DFT results

According to MACE-MPA-0 (machine-learned potential), AcCd2BiO6 (R3) (-3.6% biaxial strain in the (0001) plane, other dimensions held) has an energy relative to the unstrained cell of 37.34 meV/atom and a mean in-plane stress, positive in tension of -11.31 GPa.

According to r²SCAN+D3(BJ), β-InSe (P63/mmc) (remark: without LO-TO splitting) has a highest zone-center phonon of 229 cm⁻¹. As measured, InSe (P63/mmc) has a highest zone-centre phonon of 227 cm⁻¹ (micro-Raman at room temperature).

At the PET-OMat-S (machine-learned potential) level, Sr2TaNO3 (Immm) (-1.5% biaxial strain in the (001) plane) shows a volume of 14.7 Å³ per atom.

At the r²SCAN level, monoclinic Sc₃AsOS₂ (C2/m) shows a density of 3.554 g/cm³, a mean distance to the nearest neighbour of 2.393 Å, a lattice constant a of 16.90 Å, a lattice constant b of 3.641 Å, a lattice constant c of 9.254 Å and a β of the conventional cell of 107.9 °.

At the HSE level, monoclinic Ag₄In₃Sn₃ (P2/c) shows a density of states within about 0.4 eV of the Fermi level of 0.343 states/eV per atom.

According to PBEsol+D3(BJ), triclinic C₃₂H₃₀O₈S₂ (P-1) (at 1 GPa) (remark: doubtful: the result may have an error that comes from the set-up or the analysis) has an electron effective mass of 4.11 electron masses.

According to HSE, orthorhombic Fe₅SbAs₃ (Imm2) (+4.5% shear strain between [001] and [100]) has a computed band gap of 0.00 eV.

At the PET-OMat-S (machine-learned potential) level, monoclinic HfZr₇B₄N₄ (Cm) (remark: without LO-TO splitting) shows a highest zone-center phonon of 737 cm⁻¹.

According to PET-OMat-S (machine-learned potential), SrCa3Ni4 (P3m1) has an elastic constant C44 of 7.98 GPa, a Poisson's ratio (Hill average) of 0.274, a longitudinal speed of sound in a polycrystal of 3.861 km/s, a transverse speed of sound in a polycrystal of 2.155 km/s and an elastic Debye temperature of 242.4 K.

At the HSE level, tetragonal Ce₃Ni₂B₂N₃ (I4/mmm) (+1% biaxial strain in the (001) plane) shows a computed band gap of 0.00 eV.

According to HSE, orthorhombic HfZr₂TiO₈ (C222) (+3% biaxial strain in the (010) plane) has a computed band gap of 4.20 eV.

At the GFN1-xTB (tight binding) level, monoclinic Al₃BAs₄ (Cm) shows a volume of 19.3 Å³ per atom.